First-principles data

Experiment gives Bi2CuO4 (P4/ncc) an ordered moment of 0.63 μB (for Cu, very low temperature). When kusachiite (Bi<sub>2</sub>CuO<sub>4</sub>) is calculated with LDA (remark: not the ground state), the largest atomic spin magnetic moment is 0.000 Bohr magnetons.
When a scheelite GdVO<sub>4</sub>(001) slab (11.3 Å film) is calculated with PBEsol, the largest atomic spin magnetic moment is 6.876 Bohr magnetons.
We ran B3PW91 on O at the Cl position in Ba<sub>2</sub>NCl (No. 166) (25% O) (remark: doubtful: differences from other cells or methods may come from unequal k-meshes, smearings or other settings) and found that its largest atomic spin magnetic moment is 0.570 Bohr magnetons.
When intermetallic Fe<sub>4</sub>Pd<sub>2</sub>Pt<sub>3</sub> (No. 42) is calculated with r²SCAN (remark: doubtful: the cells may differ in a second way, such as a distortion that only some of them made, so their differences needn't come from the stated change), the largest atomic spin magnetic moment is 3.293 Bohr magnetons.
When Ba<sub>2</sub>Bi<sub>2</sub>NiTe<sub>2</sub>O<sub>12</sub> (No. 148) is calculated with r²SCAN, the largest atomic spin magnetic moment is 1.691 Bohr magnetons.
We ran HISS on Rb<sub>2</sub>MoBr<sub>5</sub>I (No. 107) and found that its largest atomic spin magnetic moment is 1.688 Bohr magnetons.
We ran PBEsol on MnBiS<sub>2</sub>Br (No. 12) (remark: not the ground state) and found that its largest atomic spin magnetic moment is 4.341 Bohr magnetons.
When the (100) facet of VO<sub>2</sub> (vanadium oxide) (No. 63) (8.4 Å film) is calculated with HSEsol, the largest atomic spin magnetic moment is 1.585 Bohr magnetons.
When RbCrCl<sub>3</sub> (rubidium chromium chloride) (No. 15) is calculated with r²SCAN (remark: not the ground state), the largest atomic spin magnetic moment is 3.578 Bohr magnetons.
When Ca<sub>3</sub>CoMnO<sub>6</sub> (calcium cobalt manganese oxide) (No. 167) is calculated with r2SCAN0, the largest atomic spin magnetic moment is 2.953 Bohr magnetons.
Measurements on CoPO4 (Pnma) find an ordered moment of 3.1 μB (for Co, neutron powder diffraction). When olivine CoPO<sub>4</sub> is calculated with PBEsol+SOC (remark: not the ground state), the largest atomic spin magnetic moment is 2.926 Bohr magnetons and the maximum absolute site-resolved orbital moment m<sub>orb</sub> is 0.134 Bohr magnetons.
We ran r2SCAN+rVV10 on a neutral Se vacancy defect in MnNiSe<sub>2</sub>O<sub>8</sub> (No. 164) (36-atom cell) (remark: not the ground state; doubtful: the result may have an error that comes from the set-up or the analysis) and found that its largest atomic spin magnetic moment is 3.312 Bohr magnetons.
We ran r2SCAN+rVV10 on Ta<sub>2</sub>NiS<sub>4</sub> (tantalum nickel sulfide) (No. 164) (remark: doubtful: differences from other cells or methods may come from unequal k-meshes, smearings or other settings) and found that its largest atomic spin magnetic moment is 0.951 Bohr magnetons.
When a monoclinic FeAsO<sub>4</sub>(010) slab (No. 14) (12.2 Å film) is calculated with r²SCAN (remark: not the ground state), the largest atomic spin magnetic moment is 3.965 Bohr magnetons.
We ran r²SCAN on the (10-10) surface of Mg2MnPd3 (P-3m1) (11.4 Å film) (remark: not the ground state; doubtful: the result may have an error that comes from the set-up or the analysis) and found that its largest atomic spin magnetic moment is 4.442 Bohr magnetons.
We ran HSE06 on Bi substituting for Cu in delafossite CuAlO2 (R-3m) (1 in 13) (remark: doubtful: two programs disagree under PBEsol) and found that its largest atomic spin magnetic moment is 0.204 Bohr magnetons.
We ran r²SCAN on an intermetallic MnPtCu<sub>2</sub>(100) slab (No. 139) (3.7 Å film) and found that its largest atomic spin magnetic moment is 4.360 Bohr magnetons.
When the (110) facet of MgNiN (magnesium nickel nitride) (No. 123) (13.2 Å film) is calculated with r²SCAN (remark: doubtful), the largest atomic spin magnetic moment is 0.763 Bohr magnetons.
We ran r2SCAN+SOC on the (001) facet of Gd<sub>2</sub>ZrO<sub>5</sub> (gadolinium zirconium oxide) (No. 63) (5.4 Å film) and found that its largest atomic spin magnetic moment is 6.723 Bohr magnetons and its maximum absolute site-resolved orbital moment m<sub>orb</sub> is 0.005 Bohr magnetons.